Computed values

compound  space group  case  theory  remark  result  expt.
ZrTaC2 (zirconium tantalum carbide)  No. 123  -  PET-OMAD-S (machine-learned potential)  -  modulus of rigidity (Hill average) 161.5 GPa; Hill Young's modulus EH 401.8 GPa; elastic constant C11 459.4 GPa; elastic constant C12 220.3 GPa; elastic constant C13 97.61 GPa; elastic constant C33 604.1 GPa  -
Ti-Mo compound TiMo3  No. 10  -  LDA  -  calculated band gap 0.0 eV  -
ordered Cs0.75Rb0.25H  No. 221  -  PET-OMAD-S (machine-learned potential)  -  S-wave velocity of the polycrystalline material 1.464 km s⁻¹; Debye temperature from elastic wave velocities 155.1 K  -
ordered Sn0.375Si0.625  No. 115  -  r2SCAN  doubtful: it includes the strain energy of another functional's geometry  ΔHf 0.1 eV atom⁻¹  -
L12 Cu3Pd  -  -  WC  -  density of states within about 0.2 eV of the Fermi energy 0.381 states/eV per atom  -
Ta-Nb-Mo compound TaNbMo  No. 107  on the lattice of TaWMo  PBEsol  -  intrinsic resistivity at 300 K 8 micro-ohm cm  -
aluminium arsenide  -  -  PBEsol0  -  calculated band gap 2.6 eV  band gap 2.16 eV (approximate)
B2AsBi  P-4m2  -  PBE+SOC  doubtful: the gap is so narrow that the bands may be crossed or inverted  calculated Eg^dir 0.572 eV  -
tetragonal zirconium(IV) oxide  -  +2% uniaxial strain along [110]  PBE  -  electron band mass 0.79 m₀  -
niobium monoarsenide  No. 109  at 2.5 GPa  PET-OMAD-S (machine-learned potential)  -  elastic constant C44 78.69 GPa; VRH Poisson's ratio 0.297; isotropic aggregate VP 5.732 km s⁻¹; S-wave velocity of the polycrystalline material 3.081 km s⁻¹; Debye temperature from elastic wave velocities 398.8 K  NbAs (Weyl semimetal phase, I41md) at ambient pressure: Debye temperature 450 K (single crystal, calorimetric, thermal relaxation calorimetry)
rhodium(IV) oxide  No. 136  -  MACE-MPA-0 (machine-learned potential)  -  cell volume per atom 11 A^3/atom  -
Ta-W-Co compound TaWCo6  No. 187  -  LDA  -  calculated band gap 0.0 eV  -
Ga3AlP4  R3m  -  PET-OMAD-S (machine-learned potential)  -  K0 80 GPa  -
elemental potassium  No. 229  -1.6% biaxial strain in the (110) plane  PBE+D3(BJ)  -  density of states within about 0.2 eV of the Fermi energy 0.722 states/eV per atom; average electron speed at the Fermi level 8.360 10⁵ m/s; direction-averaged Drude plasma frequency 4.301 eV; direction-averaged ρλ 21.15 10⁻¹⁶ Ω m²; strain energy 0.893 meV atom⁻¹; mean in-plane normal stress in the tension-positive convention -0.126 GPa  unstrained K (Im-3m): plasma energy 3.84 eV (300 K, extrapolated from infrared, Drude fit from infrared)
hexagonal lanthanum sesquioxide  No. 164  -2.4% biaxial strain in the (0001) plane  PBEsol  -  cell volume per atom 16 A^3/atom  unstrained La2O3 (Ia-3): volume 18.62 Å³/atom (diffraction)
Sc2GaN3  P-3m1  -  PBEsol  -  cell volume per atom 11 A^3/atom  -
LiI  P63mc  +3% shear strain between [11-20] and [0001]  HSE06@PBE  -  calculated Eg^dir 5.270 eV  LiI (P63mc): optical gap 6.12 eV (film, exciton spectrum)
NaCl-type calcium monosulfide  -  -1% uniaxial strain along [001]  PBEsol  -  VRH Poisson's ratio 0.225; isotropic aggregate VP 6.681 km s⁻¹; S-wave velocity of the polycrystalline material 3.978 km s⁻¹; Debye temperature from elastic wave velocities 466.8 K  -
rutile SnO2  P42/mnm  -  GLLB-SC  -  calculated band gap 3.0 eV  band gap 3.6 eV (tetragonal)
InGaAl2N4  P-42m  -  PET-OMAD-S (machine-learned potential)  -  cell volume per atom 12 A^3/atom  -
Pb2MgS2Se  No. 139  -  r2SCAN  -  ΔHf -0.9 eV atom⁻¹  -
ScGaN2  R-3m  -  r2SCAN  -  cell volume per atom 10 A^3/atom  -
CaMg3O4 (calcium magnesium oxide)  No. 221  -  PBE  -  modulus of rigidity (Hill average) 98.61 GPa; Hill Young's modulus EH 237.2 GPa; highest phonon frequency at q = 0 for the cell used in the calculation 555.6 1/cm; VRH Poisson's ratio 0.203; isotropic aggregate VP 8.890 km s⁻¹; S-wave velocity of the polycrystalline material 5.430 km s⁻¹  -
AlBP2  No. 156  -  PBEsol  -  cell volume per atom 16 A^3/atom  -